| crystal | symmetry | case | experiment | functional | remark | result |
|---|---|---|---|---|---|---|
| SnGe<sub>4</sub>SiN<sub>8</sub> | #82 | substitutional indium impurity at the germanium site, 1 out of 8 | - | PBEsol+SOC | - | total spin moment m<sub>s</sub> of the cell 1 μ_B; maximum local spin moment 0.298 μ_B; maximum absolute m<sub>orb</sub> over all atomic sites 0.000 μ_B |
| AlNb2C | Cm | - | - | r2SCAN | - | volume per atom 14.6 Å3/atom |
| Li<sub>2</sub>TaO<sub>3</sub> | #12 | (010) surface plane, 8.8-Å-thick slab | - | LAK | - | calculated electronic band gap 1.64 eV |
| Mo2Cr3Fe | R-3m | Pb substituting for Mo, 1 in 8 | - | LDA | doubtful: the result may owe much to the strain of another method's geometry | total spin moment m<sub>s</sub> of the cell 2.066 μ_B; maximum local spin moment 0.429 μ_B |
| lithium aluminum selenide | Pna2$_1$ | - | band gap = 3.6 eV (powder, optical band gap) | HSE06 | - | calculated direct gap E<sub>g</sub>,dir 4.171 eV |
| TaW<sub>2</sub>SnS<sub>8</sub> | #8 | two-dimensional crystal, thickness 1 layer | - | rVV10 | - | energy of cleavage 0.44 J m⁻² |
| Mn<sub>2</sub>SnF<sub>6</sub> | #162 | - | - | LDA | doubtful: it includes the strain energy of another functional's geometry | enthalpy of formation -2.38 eV atom⁻¹ |
| BaZrGeO5 | C2/c | neutral H interstitial, 32-atom cell | - | r2SCAN | - | maximum atomic displacement in the host lattice 0.365 Å |
| BaAg<sub>2</sub>Zn<sub>2</sub> | #139 | substitutional gallium impurity at the zinc site, 1 out of 10 | - | r2SCAN | - | lattice constant a 4.803 Å; lattice parameter c 10.05 Å; average distance from the dopant site to its 5 nearest neighbors 2.682 Å; per-atom volume change ΔV/V<sub>0</sub> 0.188 % |
| BaSrBi<sub>2</sub>NiTe<sub>2</sub>O<sub>12</sub> | #146 | - | - | r2SCAN | - | volume per atom 13.2 Å3/atom |
| bcc Ta | - | - | shear modulus = 68.9 GPa (fiber), Young's modulus = 190 GPa (bcc, 293 K), C11 = 267 GPa (single crystal, 300 K), C12 = 161 GPa (bcc, single crystal, 298 K), C44 = 81.8 GPa (single crystal, 298 K) | HSE06 | - | electronic density of states near the Fermi level (within about 0.4 eV) 1.086 states/eV per atom; Voigt–Reuss–Hill shear modulus 65.51 GPa; Young's modulus (Voigt–Reuss–Hill average) 177.5 GPa; elastic stiffness coefficient c<sub>11</sub> 268.5 GPa; elastic stiffness coefficient c<sub>12</sub> 170.5 GPa; elastic stiffness coefficient c<sub>44</sub> 79.57 GPa |
| Pb<sub>4</sub>SnS<sub>5</sub> | #166 | (11-20) surface plane, 8.3-Å-thick slab | - | r2SCAN | doubtful: it includes the strain energy of another functional's geometry | specific surface energy 0.22 J m⁻² |
| NiAl<sub>5</sub> | #164 | (11-20) surface plane, 4.2-Å-thick slab | - | PBEsol | - | specific surface energy 1.35 J m⁻² |
| Ta2W3S10 | P1 | - | - | PBEsol | - | electronic density of states near the Fermi level (within about 0.4 eV) 0.329 states/eV per atom |
| Hf<sub>3</sub>PdNiSi<sub>3</sub> | #38 | neutral silicon-on-palladium antisite, relative to the pure elements, supercell of 48 atoms | - | r2SCAN+SOC | doubtful: it includes the strain energy of another functional's geometry | formation energy E<sub>f</sub> 1.37 eV |
| Ti<sub>2</sub>VSi<sub>2</sub>Ge | #65 | (010) surface plane, 12.8-Å-thick slab | - | PBEsol | - | electronic density of states near the Fermi level (within about 0.2 eV) 0.653 states/eV per atom |
| chalcopyrite ZnSiP<sub>2</sub> | #122 | substitutional nickel impurity at the zinc site, 1 out of 8 | - | BEEF-vdW | doubtful: the moment doesn't fit the electron count, so bands are partly filled on this k-mesh | total spin moment m<sub>s</sub> of the cell 1.329 μ_B; maximum local spin moment 0.646 μ_B |
| La<sub>2</sub>Pd<sub>6</sub>BSn | #12 | - | - | r2SCAN | - | lattice constant a 10.06 Å; unit-cell parameter b 5.809 Å; lattice parameter c 7.458 Å |
| Ir<sub>7</sub>NiGe<sub>4</sub> | #12 | - | - | HSE06 | doubtful: it includes the strain energy of another functional's geometry | enthalpy of formation -0.21 eV atom⁻¹ |
| TmSeO<sub>3</sub>Cl | #62 | (010) surface plane, 6.9-Å-thick slab | - | PET-OMat-S (machine-learned potential) | - | specific surface energy 0.35 J m⁻² |
| TaMnRuGa | #216 | - | - | r2SCAN | doubtful: it includes the strain energy of another functional's geometry | enthalpy of formation -0.30 eV atom⁻¹ |
| fergusonite YNbO<sub>4</sub> | - | substitutional nickel impurity at the niobium site, 1 out of 4 | - | r2SCAN+rVV10 | - | total spin moment m<sub>s</sub> of the cell 1 μ_B; maximum local spin moment 0.323 μ_B |
| Pt2SSe3 | - | neutral Se vacancy (site 6 of 6) in a sheet, 36-atom cell, from the pure elements | - | WC | doubtful: it includes the strain energy of another functional's geometry | formation energy E<sub>f</sub> 2.02 eV |
| Na5LiBi2O8 | Cmmm | - | - | r2SCAN | - | lowest photon energy hν with α ≥ 10 μm⁻¹ 2.145 eV; reflectivity R(λ = 589 nm) 19.25 %; real part of the complex refractive index at 589 nm 2.470; optical extinction coefficient at a wavelength of 589 nm 0.441; real part of the complex refractive index at 193 nm 1.686; optical extinction coefficient at a wavelength of 193 nm 1.036 |